Computed values

As measured, YAsO4 (I41/amd) has a bulk modulus of 142 GPa (zircon, powder, 300 K, high-pressure XRD). According to PBEsol, chernovite-(Y) (yttrium arsenate) has a B_0 of 137 GPa.

At the r2SCAN level, Sc4Cu3Au (space group Im-3m) shows an average DOS within approximately ±0.4 eV of the Fermi level of 0.703 states/eV per atom.

At the revTPSS level, AlB3N4 (space group P-43m) shows a theoretical band gap E_g of 3.49 eV.

Experimentally, Mg3Sb2 (P-3m1) has a = 4.582, c = 7.243 Å (α, La2O3 type) and a density of 4.088 g/cm³ (298 K). According to PBEsol, alpha-magnesium antimonide has a unit-cell edge length a of 4.557 Å, a lattice parameter c of 7.177 Å, a density of 4.071 g cm⁻³ and a mean nearest-neighbour distance of 2.877 Å.

According to r2SCAN, TiNb2Ru3 (space group P4/mmm) has an average DOS within approximately ±0.2 eV of the Fermi level of 0.932 states/eV per atom.

In the lab, CaCd2Sb2 (P-3m1) shows a = 4.649, c = 7.597 Å (diffraction). According to PBEsol, CaCd2Sb2 (space group P-3m1) has a unit-cell edge length a of 4.640 Å, a lattice parameter c of 7.484 Å, a density of 6.049 g cm⁻³ and a mean nearest-neighbour distance of 2.932 Å.

At the PBE level, Ag3Pb (space group Pm-3m) shows an average volume per atom of 20.7 A^3/atom.

At the LDA level, NaN3 (sodium azide) (space group R-3m) (under an applied pressure of 5 GPa) shows an electron effective mass of 1.40 m_0.

According to r2SCAN+D3(BJ), wurtzite boron phosphide (+2% isotropic strain within the (0001) plane) has a strain energy E_s of 13.31 meV/atom and an average in-plane stress (tensile positive) of 9.104 GPa.

Experiment gives unstrained BAs (F-43m) a volume of 13.63 Å³/atom (diffraction). According to AM05, cubic boron arsenide (space group F-43m) (+1.2% isotropic strain within the (110) plane) has an average volume per atom of 13.9 A^3/atom.

At the PBEsol level, In2GaN3 (space group I-4m2) shows a B_0 of 149 GPa.

Experimentally, unstrained GeTe (Fm-3m) has a volume of 26.81 Å³/atom (diffraction). At the PET-OMAD-S (machine-learned potential) level, alpha-germanium monotelluride (-2% isotropic strain within the (0001) plane) shows an average volume per atom of 25.7 A^3/atom.